[evGW0] chalcopyrite MgSiAs2: calculated band gap = 2.17 eV; vs expt.: band gap = 1.83 eV
[G0W0 with spin-orbit coupling] ZnBeTe2 (space group I-42d): calculated band gap = 2.90 eV
[DFT-HSE06] V3CaO5 (space group Cmcm, orthorhombic): calculated band gap = 0.75 eV
[an optimally tuned hybrid with spin-orbit coupling] Sn9TiO20 (space group C2/m, monoclinic): calculated band gap = 3.83 eV